Computed values

Q: What does TASK give for calcium hydride fluoride (CaHF) in No. 59?
A: The calculated energy gap is 4.63 eV.

Task: estimate the PET-OMat-S (machine-learned potential) result for HfRh₄In₂Si in No. 123 ((001) biaxial strain, ε = -2%).
Answer: average volume per atom 15.7 Å³/atom

Task: estimate the HSE06 hybrid DFT result for Sc2VNiO6 in P21/c.
Answer: highest spin moment of any atom 1.698 μB

Q: What does HLE16 give for Pb₃Zn₃S₂Se₄ in No. 164?
A: The electron effective mass is 0.25 m0.

Task: estimate the DFT-LDA result for CoIrSb₂O₈ in No. 2 ((010) biaxial strain, ε = +1.5%).
Answer: near-Fermi-level density of states (DOS, window half-width ≈ 0.4 eV) 0.525 states/eV per atom

Task: estimate the HSE06 hybrid DFT result for Ba2Ir2Al7Tl in P2/m.
Answer: calculated energy gap 0.00 eV

Q: What does DFT (PBEsol) give for KAuCdS₂ in No. 13?
A: The lowest ω_opt(Γ) (< 0 if imaginary) is 33.76 cm-1.

Task: estimate the r2SCAN meta-GGA result for LiMnAsO in No. 51.
Answer: formation energy per atom -1.34 eV/atom

Task: estimate the SevenNet-l3i5 (machine-learned potential) result for Co₂PtAl₄ in No. 44.
Answer: formation energy per atom -0.45 eV/atom

Task: estimate the DFT (PBEsol) result for cubic perovskite barium titanate.
Answer: average volume per atom 12.5 Å³/atom
In the lab, it shows a volume of 13.61 Å³/atom (diffraction).

Task: estimate the r2SCAN meta-GGA result for Au₄In in No. 74.
Answer: average volume per atom 18.6 Å³/atom

Q: What does HSE12 give for GeSiC in No. 109?
A: The average volume per atom is 14.0 Å³/atom.

Q: What does DFT (PBEsol) give for V₂Co₄PtGeSi₄ in No. 107 (under 5 GPa)?
A: The average volume per atom is 11.3 Å³/atom.

Q: What does r²SCAN+D3(BJ) give for HfSn₃S₈ in No. 156?
A: The average volume per atom is 22.9 Å³/atom.

Q: What does LAK give for CaMgO4 in R-3 (P-1 order with 50% unlike pairs)?
A: The hole conductivity effective mass (directional harmonic mean) is 2.037 m0.

Q: What does SevenNet-l3i5 (machine-learned potential) give for In₇Te₁₀ in No. 155 (under 3 GPa)?
A: The average volume per atom is 33.5 Å³/atom.
As measured, In7Te10 (R32) at ambient pressure has a volume of 35.52 Å³/atom (diffraction).